PET-OMat-S+D3(BJ) (machine-learned potential) predicts that monoclinic CdAg2SiSeTe3 (Cm) has a bulk modulus B of 30 GPa.
Measurements on MgTiO3 (R-3) find a bulk modulus of 161 GPa (single crystal, high-pressure single-crystal X-ray diffraction). MACE-MPA-0 (machine-learned potential) gives triclinic magnesium metatitanate (P-1) a bulk modulus B of 78 GPa.
MACE-MPA-0 (machine-learned potential) predicts that double perovskite CrCa2SbO6 has a bulk modulus B of 150 GPa.
PBEsol predicts that tetragonal Ir5CrV4 (P4/mmm) has a bulk modulus B of 308 GPa.